Q: What does PBE give for NiGa2O4 in R3m?
A: The highest spin magnetic moment among all atomic sites is 1.481 μ_B.

Task: estimate the PBE+U result for VHfF7 in P21.
Answer: highest spin magnetic moment among all atomic sites 1.900 μ_B

Task: estimate the PBEsol result for MnCoW2O8 in P2 (-0.75% strain applied along the [001] axis).
Answer: highest spin magnetic moment among all atomic sites 4.109 μ_B, strain-induced change in total energy 0.446 meV/atom and uniaxial normal stress (compression negative) -1.554 GPa

Q: What does r2SCANh give for zincochromite (ZnCr2O4) ((001) in-plane biaxial strain of -1.2%) (remark: not the ground state)?
A: The highest spin magnetic moment among all atomic sites is 2.450 μ_B.

Task: estimate the r2SCAN result for Sr2RuSnO6 in I4/m.
Answer: highest spin magnetic moment among all atomic sites 1.148 μ_B

Q: What does r2SCAN give for CaFe3Mn4O12 in R-3?
A: The highest spin magnetic moment among all atomic sites is 4.010 μ_B.

Task: estimate the r2SCAN result for NiBr2 in R-3m.
Answer: highest spin magnetic moment among all atomic sites 1.542 μ_B
In the lab, it shows an ordered moment of 2 μB (CdCl2 type, for Ni).

Q: What does PBE give for FeNiO2 in C2/m?
A: The highest spin magnetic moment among all atomic sites is 3.402 μ_B.

Task: estimate the r2SCAN result for Ca2NiO3F in P4/nmm.
Answer: highest spin magnetic moment among all atomic sites 0.910 μ_B

Q: What does PBE+U give for Eu3Fe2Sn3 in Cmcm?
A: The highest spin magnetic moment among all atomic sites is 6.730 μ_B.

Q: What does PBE+U give for NaLi2VF6 in P21/c?
A: The highest spin magnetic moment among all atomic sites is 1.900 μ_B.

Task: estimate the HSEsol result for VSnS4 in P2/m.
Answer: highest spin magnetic moment among all atomic sites 1.130 μ_B

Task: estimate the LDA result for BiCrO3 in P4mm (at p = 6 GPa).
Answer: highest spin magnetic moment among all atomic sites 2.781 μ_B
Experiment gives BiCrO3 (monoclinic distorted perovskite, C2/c) at ambient pressure an ordered moment of 2.55 μB (powder, for Cr, neutron diffraction).

Task: estimate the PW91 result for spinel Co3O4.
Answer: highest spin magnetic moment among all atomic sites 2.247 μ_B
In experiments on Co3O4 (Fd-3m), the ordered moment is 3.25 μB (for Co, 4.2 K, Co2+ site).

Task: estimate the LDA result for thortveitite-type Mn2P2O7 ((100) in-plane biaxial strain of -0.5%).
Answer: highest spin magnetic moment among all atomic sites 4.364 μ_B, strain-induced change in total energy 0.437 meV/atom and mean in-plane stress σ_∥ (positive = tensile) -1.050 GPa

Task: estimate the PBE result for a two-dimensional structure of NiBiSbTe4.
Answer: highest spin magnetic moment among all atomic sites 0.873 μ_B

Q: What does HSEsol give for sigma-Ni2P2O7 ((001) in-plane biaxial strain of -2%) (remark: not the ground state)?
A: The highest spin magnetic moment among all atomic sites is 1.749 μ_B.

Task: estimate the HSE06 result for LaV2BiO6 in R32.
Answer: highest spin magnetic moment among all atomic sites 1.821 μ_B

Task: estimate the PBEsol result for Na4RuIrO6 in C2 (at p = 6 GPa).
Answer: highest spin magnetic moment among all atomic sites 1.149 μ_B

Q: What does PBE+U give for RbNiCl3 in P63/mmc (+1% strain applied along the [0001] axis)?
A: The highest spin magnetic moment among all atomic sites is 1.687 μ_B.
Experimentally, unstrained RbNiCl3 (P63/mmc) has an ordered moment of 1.6 μB (for Ni, extrapolated to 0 K).

Task: estimate the rVV10 result for WReS3Se in P3m1 (remark: doubtful).
Answer: highest spin magnetic moment among all atomic sites 0.392 μ_B

Q: What does PBE give for a two-dimensional structure of VSTe?
A: The highest spin magnetic moment among all atomic sites is 1.139 μ_B.

Task: estimate the PBE result for Mn2CoNiSb2 in R3m.
Answer: highest spin magnetic moment among all atomic sites 3.497 μ_B

Q: What does PBE give for K6NiBi5 in Pmmn?
A: The highest spin magnetic moment among all atomic sites is 0.000 μ_B.